DFT results

δ′-NbN, -1.2% biaxial strain in the (0001) plane | DFT-PBEsol | DOS within ~0.2 eV of E_F 0.188 states/eV per atom | average v_F 4.669 10⁵ m/s | ħω_p (directional average) 3.348 eV | in-plane Drude plasma frequency 3.142 eV | free-carrier plasma energy in the c direction 3.727 eV | ρ_0λ averaged over transport directions 21.98 10⁻¹⁶ Ω m²; vs expt.: NbN (Fm-3m): plasma energy 10.6 eV (film, ellipsometry), plasma energy 7.17 eV (film, 295 K, Drude-Lorentz fit to published optical spectra), plasma energy 8.89 eV (film, Drude-Lorentz fit to a published dielectric function)
GaP, -1.6% biaxial strain in the (001) plane | GW (G0W0@PBE) | theoretical E_gap 2.00 eV; vs expt.: unstrained GaP (cubic, F-43m): band gap 2.26 eV (300 K)